Simulation summary

r²SCAN gives AlTiMoO<sub>6</sub> in Cmmm a shear elastic modulus of 130 GPa and a Young's modulus of elasticity of 333 GPa. GGA-PBE gives a (10-10) slab of hexagonal rhenium diboride a surface formation energy of 3.19 J m⁻². r2SCAN+rVV10 gives Ba2AuBi in Fm-3m (no spin) a bulk modulus of 35 GPa. r²SCAN gives CaNiGa<sub>2</sub> in Cmcm a volume per atom of 18.0 Å³/atom. As measured, it has a volume of 18.29 Å³/atom (293 K, diffraction). r2SCAN+U+rVV10 predicts that ZnF2 in P-3m1 has a density of 4.86 g cm⁻³. Experimentally, ZnF2 (tetragonal, P42/mnm) has a density of 4.84 g/cm³. HSE gives orthorhombic-II zirconia a calculated minimum direct band gap of 4.49 eV, a density of 6.82 g cm⁻³ and an E<sub>hull</sub> (compound itself excluded from the hull) of 112 meV/atom. In the lab, ZrO2 (monoclinic, P21/c) shows a smallest direct gap of 5.3 eV (electron energy loss spectroscopy). In the lab, ZrO2 (phase not stated) shows a density of 6.1 g/cm³ (ceramic, hot isostatically pressed). r²SCAN gives scandium trihydride (ScH<sub>3</sub>) in P6<sub>3</sub>/mmc a volume per atom of 7.4 Å³/atom. r²SCAN predicts that V2AlC MAX phase in P63/mmc has a shear elastic modulus of 139 GPa and a Young's modulus of elasticity of 333 GPa. In the lab, V2AlC (P63/mmc) shows a shear modulus of 116 GPa (polycrystal, ultrasonic speeds of sound) and a Young's modulus of 277 GPa (polycrystal, sound velocity). r²SCAN gives GdAl<sub>3</sub>C<sub>3</sub> in P6<sub>3</sub>/mmc a magnetic moment per atom of 1.00 μB per atom. DD-r2SCANH predicts that Si<sub>2</sub>O<sub>3</sub>F<sub>2</sub> in Fdd2 has a calculated electronic band gap of 11.51 eV. GGA-PBE gives TlFeBr3 in Amm2 a max. atomic moment of 3.40 μB, a net magnetization of 0.00 T and a FM stabilisation energy against the most favourable competing order of -18 meV per magnetic atom. r²SCAN gives YbLuMg<sub>2</sub> in Fm-3m a bulk modulus of 39 GPa.